Simulation summary

With PBEsol, we obtain for AlGaNP [No. 156] a unit-cell edge length a of 3.457 Å and a lattice parameter c of 5.808 Å.
With mBJ, we obtain for Au substituting for Cd in rock-salt CdS [Fm-3m] (1 in 16) a net μ_spin per cell of 1 μ_B and a largest local magnetic moment (spin contribution) of 0.311 μ_B.
Calculations on ordered In0.5Ga0.5N(11-20) surface [No. 166] (t_film = 7.8 Å) with optB88-vdW yield a workfunction of 4.78 eV.
With PW91, we obtain for a (110)-oriented surface of titanium nitride TiN (t_film = 5.9 Å) (remark: doubtful: it includes the strain energy of another functional's geometry) an E_surf of 2.88 J/m^2.
Calculations on a neutral F interstitial in Hf3NbO8 [Pmm2] (24-atom cell) with PBE (remark: doubtful) yield an electronic density of states near the Fermi level (within about 0.4 eV) of 0.167 states/eV per atom.
With LDA, we obtain for SnSiO4 [C2221] a me* of 0.54 mₑ.
With AM05, we obtain for ordered Ge0.25Si0.75 [No. 8] a calculated largest spacing between adjacent energy levels near the Fermi level of 0.315 eV and a calculated energy gap between occupied and unoccupied states of 0.315 eV.
Calculations on a (110)-oriented surface of cadmium telluride CdTe (t_film = 18.4 Å) with PBEsol+D3 yield an ionization energy of 5.30 eV. Experimentally, it has an ionisation energy of 5.78 eV ((110) face).
Calculations on Ni(111) surface (t_film = 13.8 Å) with LDA yield a total magnetic moment per atom of 0.58 μ_B/atom.
Calculations on Sn on the Ga site (site 3 of 5) in gallium aluminum phosphide Ga5AlP6 [No. 156] (dopant: Sn, 20%) with r²SCAN (remark: doubtful) yield a calculated largest spacing between adjacent energy levels near the Fermi level of 0.372 eV.
With PBEsol, we obtain for a neutral missing O atom (site 1 of 3) in potassium tungsten oxide K2WO4 [No. 12] (28-atom supercell, elemental reference states) an E_form of 4.92 eV.
Calculations on ordered Ge0.875Sn0.125 [No. 156] with PBEsol yield a unit-cell edge length a of 4.088 Å and a lattice parameter c of 13.45 Å.
Calculations on the (100) surface of CaMnO3 [Pnma] (10.7 Å film) with PBE (remark: not the ground state) yield a total magnetic moment per atom of 0.60 μ_B/atom.
Calculations on a neutral Si vacancy (site 4 of 5) in SnSi5N8 [Pm] (28-atom cell) with PBEsol (remark: doubtful: the cell isn't fully relaxed) yield a net μ_spin per cell of 1.999 μ_B and a largest local magnetic moment (spin contribution) of 0.403 μ_B.
Calculations on As on the O site (next to 1 Si and 2 Ti) in O4SiTi [No. 31] (dopant: As, 12.5%) with PBE yield a calculated energy gap between occupied and unoccupied states of 0.000 eV.
With PBE, we obtain for Ga on the Al site (10-fold site) in Ca-Co-Au-Al compound CaCoAuAl9 [No. 187] (on 1 of 18 sublattice sites) an electronic density of states near the Fermi level (within about 0.4 eV) of 0.338 states/eV per atom.
With PBE, we obtain for Cu2Sb-type AlGeMn(001) surface [No. 129] (t_film = 17.5 Å) a workfunction of 4.45 eV.
Calculations on Se on the Cl site in ClCrO4Sr2 [No. 57] (on 1 of 4 sublattice sites) with PBEsol yield a unit-cell edge length a of 6.463 Å, a unit-cell edge length b of 7.447 Å, a lattice parameter c of 11.31 Å, a mean distance between the dopant and its 18 nearest neighbours of 3.483 Å and a ΔV/V (per-atom volumes) of -0.150 %.
With r²SCAN, we obtain for the cobalt phosphide CoP2 [No. 14] a volume of 12.9 Å³/atom.
With PBEsol, we obtain for a (0001)-oriented surface of bismuth oxide Bi2O3 [No. 167] (t_film = 6.9 Å) an avg. NN distance rNN of 2.176 Å, a vertical distance between the film's topmost and bottommost nuclei of 5.981 Å and a smallest interatomic separation of 2.109 Å.
With PBE+D3(BJ), we obtain for a 2D slab of ordered Ga0.5Al0.5Te [No. 156] (3 monolayers) an avg. NN distance rNN of 2.583 Å, a vertical distance between the top and bottom atoms of 21.92 Å and an average layer-to-layer distance of 8.426 Å.
With PBE+D3, we obtain for Mg3ZnSe2S2 [P4/mmm] a bulk modulus B of 73 GPa.
Calculations on Pt2Mo-type VNi2 [Immm] with PBE yield an electronic density of states near the Fermi level (within about 0.2 eV) of 0.902 states/eV per atom and a ⟨vF⟩ of 3.347 10⁵ m/s.
With PBEsol, we obtain for B2 AlRu [No. 221] an electronic density of states near the Fermi level (within about 0.2 eV) of 0.773 states/eV per atom and a ⟨vF⟩ of 5.696 10⁵ m/s.
Calculations on the Fe-Co-Ni compound Fe2CoNi [No. 123] with PET-OMat-S (machine-learned potential) yield a lowest zone-center optical phonon frequency (negative if imaginary) of 181.9 cm⁻¹.
With rev-vdW-DF2, we obtain for a 2D slab of BrCrS [No. 59] (1 layer thick) an avg. NN distance rNN of 2.421 Å, a vertical distance between the top and bottom atoms of 5.638 Å, a unit-cell edge length a of 3.511 Å and a unit-cell edge length b of 4.696 Å.
Calculations on a neutral missing P atom in B6P [No. 166] (supercell of 28 atoms, under phosphorus-rich conditions) with WC (remark: doubtful: it includes the strain energy of another functional's geometry) yield an E_form of 6.68 eV.
Calculations on layered hexagonal AlN(10-10) surface (t_film = 17.2 Å) with PBEsol yield an electron affinity χ of 2.76 eV. Experiment gives AlN (phase not stated) an electron affinity of 1.9 eV (clean surface, approximate).
With PBE+D3(BJ), we obtain for a 2D slab of ordered Sb2Se1.5Te1.5 [No. 8] (2 monolayers) (remark: doubtful) an ionization energy of 4.63 eV.
With PBEsol, we obtain for a (110)-oriented surface of Pr-Sc-Ag-Zn compound PrScAgZn [No. 99] (t_film = 4.7 Å) an avg. NN distance rNN of 2.765 Å, a vertical distance between the film's topmost and bottommost nuclei of 2.407 Å and a smallest interatomic separation of 2.695 Å.
Calculations on a neutral missing Al atom (site 3 of 3) in aluminum indium nitride Al5InN6 [No. 10] (24 atoms per supercell) with LAK yield a largest local magnetic moment (spin contribution) of 0.411 μ_B.
With PET-MAD-S 1.6 (machine-learned potential), we obtain for ordered PbMo0.5W0.5O4 [No. 82] a shear sound speed (polycrystalline) of 1.739 km/s and a Debye temperature (elastic) of 236.6 K.